As measured, NbPdSi (Pnma) has a = 6.43, b = 3.767, c = 7.444 Å (Guinier powder X-ray diffraction, on the paper's own axes). We ran r²SCAN on orthorhombic NbPdSi (space group Pnma) (-1% strain applied along the [100] axis) and found that its a is 6.400 Å, its b is 3.772 Å, its cell length c is 7.460 Å, its density is 8.387 g/cm^3, its average nearest-neighbor distance ⟨dNN⟩ is 2.507 Å and its smallest first-neighbour distance of silicon is 2.419 Å. We ran SevenNet-0 (machine-learned potential) on tetragonal ordered SrTe0.25Se0.75 (space group P4/mmm) and found that its E_form is -1.98 eV/atom.